ordered LiBr0.75Cl0.25 (space group Pm-3m) | PBE | volume 20 Å³/atom
vacancy-ordered double perovskite Cs2PtI6 | r²SCAN | volume 43 Å³/atom [observed: volume 38.59 Å³/atom (diffraction)]
MoSb (space group P-6m2) | r²SCAN | calculated band gap 0.0 eV
MgZn2O3 (space group I4/mmm) | rigid-ion Morse (force field) | volume 9 Å³/atom
ordered Si0.5Ge0.5 (space group P-3m1), +2% biaxial strain in the (0001) plane | Tersoff (force field) | volume 22 Å³/atom
α-GeTe, -0.8% biaxial strain in the (0001) plane | r²SCAN | lattice constant a 4.153 Å | lattice constant c 11.12 Å | density 6.004 g/cm³ | mean distance to the nearest neighbour 2.804 Å | shortest distance from Ge to its first shell of neighbours 2.804 Å | longest distance from Ge to its first shell of neighbours 3.290 Å [observed: unstrained GeTe (rhombohedral, R3m): a = 4.156, c = 10.663 Å (hexagonal axes); unstrained GeTe (rhombohedral, low-temperature, R3m): density 6.29 g/cm³ (x-ray density)]
Au (space group Fm-3m), at 12 GPa | PBEsol | density of states within about 0.2 eV of the Fermi level 0.273 states/eV per atom | mean Fermi velocity 13.62 10⁵ m/s | shear modulus (Hill average) 35.08 GPa | Young's modulus (Hill average) 100.4 GPa | elastic constant C11 265.1 GPa | elastic constant C12 229.2 GPa [observed: Au (Fm-3m) at ambient pressure: shear modulus 27 GPa (approximate value), Young's modulus 82.7 GPa (298 K); Au (fcc, Fm-3m) at ambient pressure: C11 190 GPa (298 K), C12 159 GPa]
ordered Rb0.25K0.75H (space group Pm-3m) | PBEsol | formation energy -0.2 eV/atom